First-principles data

Crystal & Symmetry & System & Theory & Remark & Result & experimental value \\
\hline
Mo2SeS3 & - & sheet & LDA & doubtful & valence band maximum below the vacuum level 5.79 eV & - \\
InGaSeTe & #187 & - & PET-MAD-S 1.6+D3(BJ) (machine-learned potential) & - & shear modulus (VRH average) 16.07 GPa; Young's modulus (Voigt–Reuss–Hill average) 40.31 GPa; C11 72.62 GPa; C12 21.45 GPa; C13 10.19 GPa; C33 35.66 GPa & - \\
rock-salt CaTe & - & - & PET-OMat-S (machine-learned potential) & - & volume per atom 32.8 A^3/atom & volume = 31.93 Å³/atom (diffraction) \\
MgSeO4 & #63 & - & PBEsol & - & density ρ 3.792 g/cc; mean nearest-neighbour distance 1.713 Å; cell length a 5.439 Å; b lattice parameter 8.223 Å; unit-cell edge length c 6.550 Å; average of the 6 shortest interatomic distances from the Mg site 2.106 Å & - \\
4H-SiC & #186 & ε_biax = +3% in the (0001) plane & LDA & - & computed band-gap energy 2.00 eV & unstrained SiC (4H, P63mc): band gap = 3.3 eV (approximate) \\
WC & Fm-3m & on the lattice of TaC & PBE & - & DOS near E_F (about ±0.2 eV) 0.585 states/eV per atom & - \\
ordered CoGe0.5Si0.5 & #4 & under +3% shear between [001] and [010] & PBE & - & E(ε) − E(0) 3.336 meV atom⁻¹; shear stress component 3.039 GPa & - \\
Li2NbOsO6 & #148 & - & MACE-MPA-0 (machine-learned potential) & without LO-TO splitting & highest phonon wavenumber at q = 0 (without LO–TO splitting) 775 cm-1 & - \\
MgY2C2 & #187 & - & PET-OMat-S (machine-learned potential) & - & heat of formation 0.16 eV per atom & - \\
Fe6TeSe5 & #146 & P = 8 GPa & PBE & doubtful & unit-cell edge length c 17.30 Å; shortest center-to-vertex distance in the Te coordination polyhedron 2.740 Å; first-shell Te bond distance (max.) 2.741 Å & - \\
M'-YTaO4 & P2/c & +2.4% biaxial strain in the (010) plane & PBEsol & - & volume per atom 12.4 A^3/atom & unstrained YTaO4 (P2/c): volume = 12.21 Å³/atom (diffraction) \\
Bi4NO4I & #12 & - & MACE-MPA-0 (machine-learned potential) & without LO-TO splitting & highest phonon wavenumber at q = 0 (without LO–TO splitting) 485 cm-1 & - \\
La2WO6 & #148 & - & PBE & - & cell length a 6.417 Å; unit-cell edge length c 15.59 Å; density ρ 4.997 g/cc; mean nearest-neighbour distance 2.027 Å & - \\
TiWO5 & #31 & under biaxial strain of +1% in the (010) plane, other dimensions fixed & PBEsol & - & computed smallest direct gap 1.447 eV & - \\
WZ InP & - & - & PET-OMat-S+D3(BJ) (machine-learned potential) & - & shear modulus (VRH average) 31.09 GPa; Young's modulus (Voigt–Reuss–Hill average) 80.19 GPa; C11 107.6 GPa; C12 48.29 GPa; C13 32.87 GPa; C33 129.1 GPa & InP (F-43m): shear modulus = 34.3 GPa (isotropic average of measured elastic constants), Young's modulus = 89 GPa \\
NbSi3C2Ge2 & P3m1 & - & PBEsol & - & density ρ 4.607 g/cc; mean nearest-neighbour distance 2.039 Å; cell length a 3.376 Å; unit-cell edge length c 12.65 Å; average of the 3 shortest interatomic distances from the Nb site 2.110 Å & - \\